First-principles data

With DFT-r2SCAN, we obtain for a neutral Ge vacancy in Si3C2Ge [P-4m2] (48-atom cell, from the pure elements) (remark: doubtful) a ΔE$_f$ of -1.40 eV. Calculations on a two-dimensional crystal of Ta$_2$W$_2$MoS$_{10}$ [Cm, #8] (layer number N = 1) with optB88-vdW yield an electron affinity (EA) of 5.68 eV. Calculations on substitutional Sb on the As site in MgPt$_5$As [P4/mmm, #123] (1-in-4 replacement) with vdW-DF (remark: doubtful: it includes the strain energy of another functional's geometry) yield a ΔE$_{sub}$ of 0.21 eV. With DFT-PBEsol, we obtain for Au$_4$Ag$_4$GaSn [C2, #5] a mean atomic volume of 17.3 Å³/atom. With DFT-HSE06, we obtain for a neutral Se antisite on the Cu site (site 2 of 3) in Cu$_6$MnWSe$_8$ [P-4m2, #115] (cell size N$_{atoms}$ = 32) a calculated largest spacing between adjacent energy levels near the Fermi level of 0.218 eV, a calculated energy separation between the highest filled and lowest empty states of 0.218 eV, a total spin magnetic moment of the cell of 7 μB and a largest atomic spin magnetic moment of 4.131 μB. In experiments on Ba3Fe3Si2NbO14 (P321), the ordered moment is 4.04 μB (for Fe, at 1.5 K, by neutron diffraction, on a powder). With r2SCAN+rVV10, we obtain for Ba$_3$Fe$_3$Si$_2$NbO$_{14}$ [P321, #150] (remark: not the ground state) a largest atomic spin magnetic moment of 3.864 μB. Calculations on Zr$_3$FeCu [C2/m, #12] with PET-OMat-S (machine-learned potential) (remark: doubtful; without LO-TO splitting) yield a top zone-centre optical mode of 260 cm-1. Calculations on a two-dimensional crystal of H$_3$OBr [R3m, #160] (2-layer-thick film) with HSE06+D3 yield a conduction-band effective mass of 0.51 m₀. With r2SCAN+SOC, we obtain for substitutional Ti on the Sc site (site 3 of 3) in Sc$_5$ZrRu$_6$ [C2/m, #12] (1-in-10 replacement) a near-Fermi-level density of states (DOS, window half-width ≈ 0.4 eV) of 0.713 states/eV per atom. With DFT-r2SCAN, we obtain for a (010)-oriented surface of Lu$_2$S$_2$Te [Immm, #71] (10.4 Å thick layer) a γ$_{surf}$ of 0.45 J m⁻². Calculations on a neutral vacant Co site in WRuCo$_2$ [P4/mmm, #123] (32-atom supercell, referenced to the pure elements) with r2SCAN+rVV10 yield a ΔE$_f$ of 2.42 eV. Calculations on Bi3Sb3Te8 [C2/m] with DFT-PBEsol yield a formation enthalpy of -0.11 eV per atom. Calculations on MgZr$_2$N [R3m, #160] with DFT-r2SCAN yield a near-Fermi-level density of states (DOS, window half-width ≈ 0.4 eV) of 0.569 states/eV per atom. Calculations on substitutional Zn on the Si site in SiN$_2$ [Pa-3, #205] (1-in-16 replacement) with r2SCAN+rVV10 yield a ΔE$_{sub}$ of 5.63 eV. With DFT-PBEsol, we obtain for a neutral Si self-interstitial in ZrPt$_2$Si$_2$ [P4/nmm, #129] (40-atom supercell, referenced to the pure elements) a ΔE$_f$ of 3.07 eV. With DFT (LDA), we obtain for a (100)-oriented surface of HfTiZnGa [I-4m2, #119] (4.1 Å thick layer) (remark: doubtful: it includes the strain energy of another functional's geometry) a γ$_{surf}$ of 1.95 J m⁻². With rev-vdW-DF2, we obtain for a (100)-oriented surface of Ni$_2$InSn$_2$ [Pmmn, #59] (8.8 Å thick layer) (remark: doubtful: it includes the strain energy of another functional's geometry) a γ$_{surf}$ of 0.79 J m⁻². With DFT-PBEsol, we obtain for ZnSnO3 [Pnc2] an aggregate shear-wave velocity V$_S$ of 2.982 km s⁻¹ and an elastic-constant Debye temperature T$_D$ of 447.7 K. With optPBE-vdW, we obtain for In$_2$Sb$_3$GaTe$_9$ [Cm, #8] a near-Fermi-level density of states (DOS, window half-width ≈ 0.4 eV) of 0.232 states/eV per atom. As measured, ZnGa2Se4 (I-42m) has a band gap of 2.32 eV (defective stannite, single crystal, 298 K, optical absorption). With DD-RSH-CAM, we obtain for defect stannite ZnGa$_2$Se$_4$ [I-42m, #121] a calculated largest spacing between adjacent energy levels near the Fermi level of 2.423 eV and a calculated energy separation between the highest filled and lowest empty states of 2.423 eV. With DFT-PBEsol, we obtain for Ag$_9$Ge$_2$O$_8$I [C2/m, #12] a near-Fermi-level density of states (DOS, window half-width ≈ 0.4 eV) of 0.266 states/eV per atom. Calculations on AsP3Se6 [Cm] with PET-OMat-S+D3(BJ) (machine-learned potential) yield a formation enthalpy of -0.01 eV per atom. With DFT-PBEsol, we obtain for Mo$_4$Rh$_5$Zn [P4/mmm, #123] a near-Fermi-level density of states (DOS, window half-width ≈ 0.2 eV) of 0.552 states/eV per atom, a VRH shear modulus G of 144.5 GPa, a VRH Young's modulus of 367.9 GPa, an elastic stiffness constant C$_{11}$ of 528.8 GPa, an elastic stiffness constant C$_{12}$ of 102.4 GPa and an elastic stiffness constant C$_{13}$ of 191.6 GPa. Calculations on Cd substituting for Al (next to 8 Al, 2 Cu and 2 Ti) in TiAgCuAl9 [P4mm] (1 in 36) with AM05 yield a near-Fermi-level density of states (DOS, window half-width ≈ 0.4 eV) of 0.399 states/eV per atom.